First-principles data

compound  symmetry  case  method  remark  result  expt.
Mn2Pd3Ni  C2/m  -0.8% uniaxial strain along [010]  optPBE-vdW  -  net magnetization 1.53 μB/atom  -
orthorhombic Na$_4$Si$_3$Ge  No. 25  +1% biaxial strain in the (010) plane  r2SCAN meta-GGA  -  cell volume per atom 24.3 Å³/atom  -
trigonal HfSn$_4$Se$_{10}$  No. 164  -0.5% biaxial strain in the (0001) plane  r²SCAN+D3(BJ)  -  out-of-plane strain ε$_⊥$ for the (0001) orientation 0.371 %  -
trigonal Al$_2$B$_6$N$_5$P$_3$  No. 156  -  SevenNet-0 (machine-learned potential)  -  cell volume per atom 9.2 Å³/atom  -
tetragonal Cd$_4$SnSe$_5$  No. 82  -  DFT-LDA  doubtful  orientationally averaged effective hole mass (harmonic average) 4.978 m_0  -
C6H2B2Cl2O4  P-1  at 4 GPa  DD-RSH-CAM  -  theoretical direct gap E$_g$,dir 5.853 eV  -
tetragonal Y$_2$Ag$_5$Si$_2$  No. 123  on the lattice of Y2Pd5Si2  r²SCAN+rVV10  -  density of electronic states g(E) within roughly 0.2 eV on either side of the Fermi level 0.463 states/eV per atom  -
monoclinic Cs$_2$Ba$_2$STe$_2$  No. 12  -  AK13  -  theoretical direct gap E$_g$,dir 4.003 eV  -
rhombohedral Mg$_4$HgS$_5$  No. 166  -  vdW-DF3-opt1  doubtful: it includes the strain energy of another functional's geometry  ΔH$_f$ -1.30 eV atom⁻¹  -
cubic V$_6$PtAl  No. 200  -  MACE-MPA-0 (machine-learned potential)  -  compression modulus 161 GPa  -
monoclinic Bi$_2$SnGeSb$_2$Te$_8$  No. 6  -  r²SCAN+rVV10  -  cell volume per atom 32.6 Å³/atom  -
tetragonal PtPd$_4$Zn$_5$  No. 123  -  r2SCAN meta-GGA  -  theoretical bandgap energy 0.00 eV  -
trigonal Mg$_4$Hg$_2$STe$_5$  No. 156  at 3 GPa  DFT (PBEsol)  -  cell volume per atom 23.9 Å³/atom  -
Nb2WReS8  Pmm2  on the lattice of Nb2WReSe8  HSE06 hybrid DFT  -  net magnetization 0.14 μB/atom  -
AlB2-type TiB2  P6/mmm  -  SevenNet-0 (machine-learned potential)  -  cell volume per atom 8.6 Å³/atom  volume 8.55 Å³/atom (diffraction)
trigonal CoTeBr  No. 156  -  vdW-DF2  -  compression modulus 27 GPa  -